formula; symmetry; case; theory; calculated band-gap energy [eV]; measured
Hg2Mg2SSe3; Cm; -; HSE06 hybrid DFT; 0.97; -
tetragonal Rb₂AgAuH₆; #139; (100) face, 5.8 Å film; HSE06 hybrid DFT; 3.93; -
MgCoZn12; C2/m; (100) surface, 10.4 Å film; HSE06 hybrid DFT; 0.00; -
orthorhombic RuIn₃; #62; (100) face, 3.6 Å film; HSE06 hybrid DFT; 0.00; -
tetragonal CsKIn₃; #139; -; LDA+SOC; 0.00; -
MgSnGe2O6; C2/c; -; DFT-LDA; 2.25; -
monoclinic SnTeS₄; #12; 2D sheet, 1 layer; HSE06+D3; 1.40; -
Sc2Pt2Ga; Immm; (100) surface, 8.5 Å film; HSE06 hybrid DFT; 0.00; -
tetragonal Ru₂NiCuAl₄; #107; -; HSE12s; 0.00; -
Ca₂Ni₂Ge; -; (100) thin film, about 9 Å thick (on the ordered crystal's own axes), with Sr for the outermost Ca; HSE03; 0.00; -
monoclinic PoHgSe₂; #12; 2D sheet, 4 layers; HSEsol; 1.01; -
tetragonal CoPt₄Ni₄; #139; (100) face, 4.0 Å film; r2SCAN meta-GGA; 0.00; -
monoclinic ZrPtSSe₃; #8; -; HSE06+D3; 1.04; -
Zr6MnPb2; P-62m; -; HISS; 0.00; -
HgBiAs; -; (112̄0) thin film, about 8 Å thick; HSE06 hybrid DFT; 0.91; -
monoclinic BaPt₂InSn; #11; -; HSE06 hybrid DFT; 0.00; -
rhombohedral NaLi₂Rh₃S₆; #148; -; HSE12s; 2.33; -
ZrTiPt2Si2; Pmc21; (010) surface, 7.4 Å film; r2SCAN meta-GGA; 0.00; -
tetragonal MgRu₂Al₃; #123; -; r2SCAN+D3(BJ)-ATM+SOC; 0.00; -
monoclinic PdGeSe₄; #10; -; PBEsol+DMFT; 0.00; -
orthorhombic CaSnO₃; -; (100) face, 8.5 Å film; HISS+SOC; 4.04; bulk CaSnO3 (Pnma): band gap = 4.4 eV (powder, diffuse reflectance)
orthorhombic Sc₂LiAgHf₂Se₈; #44; -; r2SCAN0; 2.28; -
rhombohedral Ag₃AuSe₂; #155; (101̄0) face, 6.3 Å film; MS-B86bl; 1.23; bulk Ag3AuSe2 (I4132): band gap = 0.9 eV (powder, diffuse reflectance)
TiNb₃Ga₂; -; (010) thin film, about 13 Å thick (on the ordered crystal's own axes); HSE06 hybrid DFT; 0.00; -
tetragonal TiCoAgAl; #99; (110) face, 16.1 Å film; HSE06 hybrid DFT; 0.00; -
trigonal ordered InTe₀.₅Se₀.₅; #164; 2D sheet, 2 layers; HSE06+D3; 1.55; -
monoclinic Y₂Cu₂Ga; #15; -; HSE06 hybrid DFT; 0.00; -
trigonal RbGeSbBr₆; #149; (112̄0) face, 7.2 Å film; HLE16; 3.00; -
tetragonal NbMn₄P₂; #136; (100) face, 10.0 Å film; r2SCAN meta-GGA; 0.00; -
tetragonal Hf₂Pt₂AlSb; #122; -; PBE0; 2.00; -
rhombohedral CsBr₃; #166; (112̄0) face, 6.4 Å film; HSE06 hybrid DFT; 3.34; -
TaAu4; I4/mmm; (110) surface, 4.1 Å film; HSE06 hybrid DFT; 0.00; -